{"compound": "ordered CdS0.5Se0.5", "space_group": "Pm", "system": "-1% uniaxial strain parallel to [100]", "method": "Stillinger-Weber (force field)", "volume per atom [Å^3/atom]": 26.1}
{"compound": "LaLuAl2O6", "space_group": "Imm2", "method": "LDA", "volume per atom [Å^3/atom]": 10.1}
{"compound": "Hf4Co7Ge6", "space_group": "Im-3m", "method": "PET-OMat-S (machine-learned potential)", "volume per atom [Å^3/atom]": 14.2}
{"compound": "GeSiP2O", "space_group": "Cc", "method": "MACE-MPA-0 (machine-learned potential)", "volume per atom [Å^3/atom]": 19.6}
{"compound": "W3Re", "space_group": "P2/m", "system": "under biaxial strain of +2% in the (001) plane", "method": "EAM (force field)", "volume per atom [Å^3/atom]": 15.5}
{"compound": "MnNi3", "space_group": "P4/mmm", "system": "+0.8% uniaxial strain along [001]", "method": "MEAM (force field)", "volume per atom [Å^3/atom]": 11.3, "observed": "unstrained MnNi3 (Pm-3m): volume = 11.60 Å³/atom (diffraction)"}
{"compound": "Ti3Mo3SiGe2", "space_group": "P-62m", "method": "PBE", "volume per atom [Å^3/atom]": 15.6}
{"compound": "FeCoMnNi", "space_group": "Pmmm", "method": "PBEsol", "volume per atom [Å^3/atom]": 10.4}
{"compound": "Ca2BiTaO6", "space_group": "I4/m", "method": "PBEsol", "volume per atom [Å^3/atom]": 14.1}
{"compound": "MgZn5O6", "space_group": "P3m1", "method": "PBE", "volume per atom [Å^3/atom]": 12.4}
{"compound": "CaIn2", "space_group": "P6_3/mmc", "method": "MACE-MPA-0 (machine-learned potential)", "volume per atom [Å^3/atom]": 27.2}
{"compound": "Ti2InN MAX phase", "system": "-0.75% uniaxial strain parallel to [11-20]", "method": "r2SCAN", "volume per atom [Å^3/atom]": 14.3}
{"compound": "Zn3V2O8", "space_group": "Cmce", "system": "under biaxial strain of +0.8% in the (100) plane", "method": "r2SCAN", "volume per atom [Å^3/atom]": 11.2}
{"compound": "ordered CdS0.8Se0.2", "space_group": "Cm", "system": "under biaxial strain of +3% in the (010) plane", "method": "PET-OMAD-S (machine-learned potential)", "volume per atom [Å^3/atom]": 26.1}
{"compound": "fluorite-type SnO2", "method": "PBEsol", "volume per atom [Å^3/atom]": 11.0, "observed": "SnO2 (P42/mnm): volume = 11.91 Å³/atom (diffraction)"}
{"compound": "Sr2BiNbO6", "space_group": "P4/mmm", "method": "SevenNet-l3i5 (machine-learned potential)", "volume per atom [Å^3/atom]": 15.6}
{"compound": "Pd3In2", "space_group": "R-3m", "method": "PBE", "volume per atom [Å^3/atom]": 17.9}
{"compound": "SrSnO3", "space_group": "Imma", "method": "PBE", "volume per atom [Å^3/atom]": 13.7, "observed": "SrSnO3 (Pnma): volume = 13.13 Å³/atom (diffraction)"}
{"compound": "KPtS6I", "space_group": "P-31c", "method": "PBEsol", "volume per atom [Å^3/atom]": 26.9}
{"compound": "ordered InP0.25As0.5Sb0.25", "space_group": "R3m", "method": "PBEsol", "volume per atom [Å^3/atom]": 29.0}
{"compound": "Fe5Co2", "space_group": "Fmmm", "system": "under biaxial strain of +1.2% in the (001) plane", "method": "PBE", "volume per atom [Å^3/atom]": 11.7}
{"compound": "YInGa2O6", "space_group": "P-3m1", "system": "under biaxial strain of -1.5% in the (0001) plane", "method": "PET-OMAD-S (machine-learned potential)", "volume per atom [Å^3/atom]": 11.8}
{"compound": "FeF3", "space_group": "Pm-3m", "method": "PBE+U", "volume per atom [Å^3/atom]": 14.7, "observed": "FeF3 (R-3c): volume = 12.98 Å³/atom (diffraction)"}
{"compound": "MnFeNi6", "space_group": "Cmmm", "system": "under biaxial strain of +1.5% in the (001) plane", "method": "MACE-MPA-0 (machine-learned potential)", "volume per atom [Å^3/atom]": 11.4}